HSE06 run on Al3Ni2Mn, (110) thin film, ca. 8 Å thick, outermost aluminum exchanged for indium finished: calculated energy gap = 0.00 eV
r²SCAN run on IrBaP in No. 64, (001) slab, 7.7 Å slab (remark: doubtful: the gap is so narrow that the bands may be crossed or inverted) finished: calculated energy gap = 0.09 eV
PBEsol+DMFT run on Al5Ni2TaTi2 in No. 127, (101) slab, 5.3 Å slab finished: calculated energy gap = 0.00 eV
HSE06 run on CuGa2Te4 in I-42m, (101) surface, 10.3 Å film finished: calculated energy gap = 0.00 eV
HSE06 run on Co6Nb2Ta5 in No. 166, (10-11) slab, 4.2 Å slab finished: calculated energy gap = 0.00 eV
PBEsol run on AlZn3V3 in No. 176 finished: calculated energy gap = 0.00 eV
HSE06 run on AuMgSr2 in No. 123, (110) slab, 8.1 Å slab finished: calculated energy gap = 0.00 eV
LDA run on HfSbTe4 in C2/m, sheet, 2 layers finished: calculated energy gap = 0.00 eV
optB88-vdW run on Zn2BaAsSb in No. 129, (100) slab, 9.7 Å slab finished: calculated energy gap = 0.00 eV
r²SCAN run on CaGe3, (101) film, about 13 Å thick, with Sn for the outermost Ge finished: calculated energy gap = 0.00 eV
HSE06 run on Ni3Fe7 in No. 12, (100) slab, 6.3 Å slab finished: calculated energy gap = 0.00 eV
LDA run on MgGeN2 in No. 122, (110) slab, 6.6 Å slab finished: calculated energy gap = 1.73 eV; vs measured: MgGeN2 (Pna21): band gap = 4.28 eV (film, optical transmittance)